A (010) slab of monoclinic GeSiAs2O [#9] (12.7-Å-thick slab) was studied in HSE06@PBE, where its calculated band gap equals 1.52 eV.

Zn4TeSSe2 [Cm] was studied in PBEsol0, where its calculated band gap equals 2.46 eV.

Experimentally, bulk Ag (Fm-3m) has a band gap of 0 eV (a metal, no gap). Within MS2, a (11-20) slab of 2H-Ag (8.8-Å-thick slab) is found to have a calculated band gap of 0.00 eV.

CsKPdBr4 [Pmmm] was studied in PBE, where its calculated band gap equals 1.30 eV.

When bulk CsI (Pm-3m) is measured, the band gap is 6.14 eV (9 K, three-photon spectroscopy). Within HSE06@PBE, the (110) surface of CsCl-type CsI [Pm-3m] (13.2 Å film) is found to have a calculated band gap of 4.24 eV.

Experimentally, H2CdO2 (P-3m1) has a band gap of 4.45 eV (nanostructure, 40 nm, optical absorption). A sheet of H2CdO2 [P-3m1] (1 layer) was studied in HSE06@PBE, where its calculated band gap equals 3.88 eV.

Within SCAN, Cs4CaPbSn2Br12 [I4/mmm] is found to have a calculated band gap of 1.57 eV.

Measurements on bulk LiAsSe2 (Cc) find a band gap of 1.06 eV (powder). Within PBE0@PBE, a (010) slab of beta-LiAsSe2 (10.8-Å-thick slab) is found to have a calculated band gap of 2.09 eV.

As measured, CoCl2 (R-3m) has an optical gap of 3.35 eV (single crystal, charge-transfer absorption edge). Within HSE03, CdCl2-type CoCl2 [R-3m] is found to have a calculated band gap of 3.88 eV.

In the lab, Cs2SnCl6 (Fm-3m) shows an optical gap of 4.89 eV (powder, diffuse reflectance). vacancy-ordered double perovskite Cs2SnCl6 [Fm-3m] was studied in rev-vdW-DF2, where its calculated band gap equals 2.50 eV.

Experiment gives bulk HfNCl (β, R-3m) a band gap of 3.5 eV (indirect, approximate). Within PBE0@PBE, a 2D sheet of α-HfNCl (2-layer) is found to have a calculated band gap of 4.03 eV.

A (11-20) slab of trigonal CdZn2SeTe2 [#156] (4.3-Å-thick slab) was studied in HSE06, where its calculated band gap equals 3.14 eV.

Within HSE06, rhombohedral ScInN2 [#166] is found to have a calculated band gap of 3.06 eV.

Within PBEsol, a (11-20) slab of rhombohedral RhCo [#166] (7.9-Å-thick slab) is found to have a calculated band gap of 0.00 eV.

Suzuki phase Na6CdCl8 was studied in HSE06, where its calculated band gap equals 5.53 eV.

When Pb0.5Sr0.5TiO3 (alloy) is measured, the optical gap is 3.55 eV (film). Within PBEsol, cubic SrPbTi2O6 [#225] is found to have a calculated band gap of 1.85 eV.